## Al2Co6Eu3 (space group Im-3m)
PBE+U results
atomic volume: 17.1 Å3/atom

## CdSrF4 (space group P4/mmm)
PET-MAD-S 1.6 (machine-learned potential) results
Voigt–Reuss–Hill shear modulus: 26.00 GPa
Young's modulus (Voigt–Reuss–Hill average): 71.16 GPa
elastic modulus C11: 135.7 GPa
elastic modulus C12: 74.85 GPa
elastic modulus C13: 59.16 GPa
elastic modulus C33: 153.3 GPa

## AlGaCu2O4 (space group Pnnm), (001) biaxial strain, ε = -3%
HSEsol results
theoretical energy band gap: 3.29 eV
experiment: unstrained CuAl0.5Ga0.5O2 (alloy, R-3m): band gap 2.84 eV (optical absorption)

## Ag3LiPd2H4 (space group Amm2)
GGA-PBEsol results
density ρ: 8.565 g cm⁻³
average distance from each atom to its closest neighbor: 1.849 Å
unit cell dimension a: 4.393 Å
lattice constant b: 4.378 Å
cell parameter along the c axis: 11.04 Å
Pd-site bond length averaged over the 2 nearest neighbours: 1.712 Å

## NiCoO2 (space group P2/m), (100) biaxial strain, ε = +0.8%
GGA-PBE results
unit cell dimension a: 3.007 Å
lattice constant b: 2.919 Å
cell parameter along the c axis: 4.287 Å
density ρ: 6.602 g cm⁻³
average distance from each atom to its closest neighbor: 2.095 Å
shortest bond length from Co to its first coordination sphere: 2.095 Å

## Mo2W3N5 (space group Cm), (100) biaxial strain, ε = +1%
r²SCAN results
maximum first-shell N–neighbour separation r_max: 2.305 Å
lattice strain Δd/d0 of the (100) planes: -0.874 %

## SnGe3SSe3 (space group Pm)
GLLB-SC results
hole conductivity effective mass (directional harmonic mean): 0.338 m0

## Al3As2Sb (space group P3m1)
PET-MAD-S 1.6 (machine-learned potential) results
atomic volume: 25.0 Å3/atom